Formula; Space group; System; Functional; Remark; Result; experiment
VPd7; I4/mmm; ε_[110] = +2%, uniaxial; DFT (r2SCAN); -; cell volume per atom 14.7 A^3/atom; -
CdMg2SeTe2; C222; -; SevenNet-l3i5 (machine-learned potential); -; softest optical mode frequency at q = 0 (negative if unstable) 29.89 cm^-1; -
15R-zinc(II) sulfide; -; (0001)-plane biaxial strain: +0.8%; DFT (r2SCAN); -; "softest optical mode frequency at q = 0 (negative if unstable) 49.82 cm^-1; orientationally averaged electronic relative permittivity εr,∞ 5.389; direction-averaged n(0) 2.321; ne − no 0.006"; "unstrained ZnS (cubic, F-43m): electronic permittivity = 5.13; unstrained ZnS (sphalerite, F-43m): refractive index = 2.368 (visible); unstrained ZnS (wurtzite, P63mc): size of the birefringence = 0.004 (single crystal, at 1400 nm)"
Ba2MnTeO6; Fm-3m; +1.5% biaxial strain in the (001) plane; TM; not the ground state; calculated E_gap 0.42 eV; -
Ru3Zn; P-6m2; (10-10)-plane biaxial strain: -1%; SCAN+rVV10; -; "DOS within ~0.2 eV of EF 0.512 states/eV per atom; average electron speed at the Fermi level 5.424 10⁵ m/s"; -
CaCd4Zn2; I4/mmm; -; r2SCAN+SOC; -; calculated E_gap 0.00 eV; -
Cs2PbCl6; P-3m1; -; hybrid DFT (HSE06); -; softest optical mode frequency at q = 0 (negative if unstable) 34.87 cm^-1; -
B2 rhodium aluminide; Pm-3m; (111)-plane biaxial strain: -2%; SCAN; -; "DOS within ~0.2 eV of EF 0.222 states/eV per atom; average electron speed at the Fermi level 6.247 10⁵ m/s; E_strain 15.29 meV per atom; average in-plane normal stress (+ tensile, − compressive) -9.537 GPa"; -
VTaP2; Imm2; -; optB88-vdW; -; cell volume per atom 14.8 A^3/atom; -
SrSiSn3; Fmm2; -; DFT-PBEsol; without LO-TO splitting; highest Γ-point phonon frequency 271 cm^-1; -
B2 LuZn; Pm-3m; -; DFT (r2SCAN); -; "a 3.460 Å; D_calc 9.635 g/cc; mean distance to the closest neighbouring atom 2.996 Å"; a = 3.491 Å (CsCl type, 298 K)
Ga2Al2P3Sb; R3m; sheared by +2.25% between the [0001] and [1-100] axes; evGW@r2SCAN; -; calculated Eg^dir 1.363 eV; -
Au3Pd2In; P-6m2; -; DFT-PBEsol; without LO-TO splitting; highest Γ-point phonon frequency 215 cm^-1; -
beta-indium monoselenide; -; ε = +2% along [1-100], all other strain components zero; PET-OMat-S+D3(BJ) (machine-learned potential); -; softest optical mode frequency at q = 0 (negative if unstable) 15.99 cm^-1; -
RbK2TlCl4; P2/m; -; AK13; -; "orientationally averaged electronic relative permittivity εr,∞ 2.288; direction-averaged n(0) 1.512"; -
MoPt2S6; C2/m; -; rVV10; -; cell volume per atom 20.4 A^3/atom; -
CaPb2Br5Cl; Cm; -; DFT-PBEsol; -; "softest optical mode frequency at q = 0 (negative if unstable) 27.69 cm^-1; orientationally averaged electronic relative permittivity εr,∞ 4.362; direction-averaged n(0) 2.088"; -
Ba2AuN; R3m; -; hybrid DFT (HSE06); -; calculated Eg^dir 1.421 eV; -
Mo2ZrCN2; P3m1; -; PET-MAD-S 1.6 (machine-learned potential); without LO-TO splitting; highest Γ-point phonon frequency 631 cm^-1; -
AgPt2Zn2Ga2; R-3m; -; hybrid DFT (HSE06); -; calculated E_gap 0.00 eV; -
AuAlSe2; R-3m; -; hybrid DFT (HSE06); -; calculated Eg^dir 2.577 eV; -
barium disilicide (BaSi2); P4332; ε_[001] = +0.5%, uniaxial; hybrid DFT (HSE06); -; cell volume per atom 25.3 A^3/atom; unstrained BaSi2 (P-3m1): volume = 25.20 Å³/atom (diffraction)
TiTa3Si2; Fmm2; +1.5% biaxial strain in the (001) plane, other dimensions held; hybrid DFT (HSE06); -; "DOS within ~0.2 eV of EF 0.447 states/eV per atom; E_strain 11.03 meV per atom; average in-plane normal stress (+ tensile, − compressive) 7.173 GPa"; -
La2PtAuZn4; Amm2; -; BLYP; -; cell volume per atom 22.2 A^3/atom; -